Computed values

According to HSEsol, rhombohedral AlH3 [R-3c, #167] has a mean atomic volume of 8 Å^3/atom. In experiments on AlH3 (Pnnm), the volume is 9.52 Å³/atom (293 K, diffraction).